Task: estimate the r²SCAN result for Zn₃Cd₂In₂S₈ (F222).
Answer: low-frequency dielectric constant 9.5

Q: What does r²SCAN give for BaCu₂GaGe (I4̄m2)?
A: The product of resistivity and electron mean free path along the c direction is 30.21 10⁻¹⁶ Ω m².

Task: estimate the MN15-L result for Cs₃SO₄Cl (P4̄3m).
Answer: electron band mass 0.56 m₀

Q: What does PBEsol give for MgCd₂Se₃ (P6₃mc)?
A: The calculated minimum vertical band gap is 1.007 eV.

Q: What does mTASK give for Ga3BP3Sb (Amm2) (remark: doubtful: so small a gap may close between the k-points)?
A: The calculated electronic band gap is 0.05 eV.

Q: What does HSE06+BSE give for hexagonal boron nitride (ε_biax = -1.2% in the (0001) plane)?
A: The binding energy E_b of the lowest-energy direct exciton is 0.816 eV, the E_opt (first bright exciton) is 5.302 eV and the refractive index n at 589 nm with electron-hole interaction is 2.167.
Experiment gives unstrained BN (hexagonal, P63/mmc) an exciton binding energy of 130 meV and a refractive index of 1.8.

Q: What does HSE12 give for SrNi2Si (R-3m)?
A: The electronic DOS in a window of about ±0.2 eV centered on the Fermi energy is 0.471 states/eV per atom and the ⟨v_F⟩ is 6.539 10⁵ m/s.

Q: What does r2SCAN+D3(BJ) give for HfMoS3Te (P3m1) (at 0.5 GPa)?
A: The electronic DOS in a window of about ±0.2 eV centered on the Fermi energy is 0.531 states/eV per atom.

Q: What does OFR2 give for CrB-type scandium monosilicide?
A: The electronic DOS in a window of about ±0.2 eV centered on the Fermi energy is 0.504 states/eV per atom and the ⟨v_F⟩ is 4.308 10⁵ m/s.

Task: estimate the PET-OMAD-S (machine-learned potential) result for Ag2Pd2Al3 (Imm2).
Answer: volume per atom 15.2 Å3/atom

Task: estimate the r²SCAN result for W₃S₈O (Cmmm) (at p = 6 GPa) (remark: without LO-TO splitting).
Answer: top zone-centre optical mode 574 cm-1

Task: estimate the r²SCAN result for In₂Ga₂NP₂As (Pmm2).
Answer: ρ 5.202 g/cm^3, mean distance to the closest neighbouring atom 2.270 Å, length of lattice vector a 3.854 Å, b lattice parameter 7.869 Å, unit-cell parameter c 5.474 Å and average distance between each In atom and its closest neighbour 2.184 Å

Q: What does SCAN give for GaAl5As5Sb (P3m1)?
A: The electron band mass is 0.10 m₀.

Q: What does PET-OMAD-S+D3(BJ) (machine-learned potential) give for ordered In₀.₄Ga₀.₄Al₀.₂As (Imm2)?
A: The ΔE_f is -0.21 eV/atom.

Q: What does PBEsol0 give for CrSbF₆ (R3̄)?
A: The min. optical phonon freq. at Γ (imag. as negative) is 75.96 cm-1.

Task: estimate the PET-MAD-S 1.6 (machine-learned potential) result for chalcopyrite silver indium ditelluride (remark: without LO-TO splitting).
Answer: top zone-centre optical mode 159 cm-1
As measured, it has a highest zone-centre phonon of 168 cm⁻¹ (far-infrared reflectivity).

Q: What does DD-RSH-CAM give for BeZn₃Te₄ (P4̄m2)?
A: The calculated minimum vertical band gap is 2.971 eV.

Q: What does PET-OMAD-S (machine-learned potential) give for InGa₂NAs₂ (Imm2) ([100], [001] shear strain component = +3.38%)?
A: The min. optical phonon freq. at Γ (imag. as negative) is 56.73 cm-1.

Q: What does PBEsol give for Ga₂Al₂BAs₅ (R3m)?
A: The min. optical phonon freq. at Γ (imag. as negative) is 43.86 cm-1.

Task: estimate the HSE06 result for Cs₂MgH₄ (I4/mmm).
Answer: calculated electronic band gap 4.00 eV

Q: What does r²SCAN give for GaPbIO₆ (P312) (ε_biax = +1% in the (0001) plane)?
A: The min. optical phonon freq. at Γ (imag. as negative) is 77.69 cm-1, the relative permittivity ε_r (electronic contribution, averaged over directions) is 4.166 and the long-wavelength index of refraction (isotropic average) is 2.041.

Task: estimate the LDA result for In₂Ga₂N₃Sb (R3m).
Answer: electronic DOS in a window of about ±0.2 eV centered on the Fermi energy 0.180 states/eV per atom

Q: What does PET-MAD-S 1.6 (machine-learned potential) give for ordered Ga₀.₈Al₀.₂P₀.₆Sb₀.₄ (R3m)?
A: The ΔE_f is -0.38 eV/atom.

Task: estimate the r²SCAN result for MgPdO₃ (P6₃22).
Answer: volume per atom 11.1 Å3/atom

Task: estimate the B3PW91 result for Gd₃CsNa₂S₆ (C2/m).
Answer: maximum site-projected spin moment 6.852 Bohr magnetons

Task: estimate the PBEsol result for CuInTe2 (I-42d) (-0.5% biaxial strain in the (110) plane).
Answer: energy relative to the unstrained structure 0.413 meV per atom and mean in-plane stress (negative in compression) -0.453 GPa

Q: What does PBEsol give for ordered NaTa₀.₅Nb₂.₅O₈ (P1) (remark: doubtful: the cell isn't fully relaxed; without LO-TO splitting)?
A: The top zone-centre optical mode is 885 cm-1.

Q: What does r2SCAN+D4 give for ordered CaS₀.₂₅Se₀.₇₅ (Cmmm) (ε_biax = -3.6% in the (001) plane)?
A: The relative permittivity ε_r (electronic contribution, averaged over directions) is 5.096 and the long-wavelength index of refraction (isotropic average) is 2.257.

Task: estimate the PBEsol result for CaH₄O₂Br₂ (C2/m).
Answer: ΔE_f -1.49 eV/atom

Q: What does r2SCAN+rVV10 give for Pt₂Cu₃ (C2/m)?
A: The electronic DOS in a window of about ±0.2 eV centered on the Fermi energy is 0.511 states/eV per atom.

Q: What does PBEsol give for Cs3RbBr4 (Cmmm) (+3% uniaxial strain along [001])?
A: The min. optical phonon freq. at Γ (imag. as negative) is 23.63 cm-1, the relative permittivity ε_r (electronic contribution, averaged over directions) is 2.630 and the long-wavelength index of refraction (isotropic average) is 1.622.

Task: estimate the HSE06 result for ordered SrGe₀.₅Si₀.₅N₂ (I4̄).
Answer: calculated electronic band gap 4.71 eV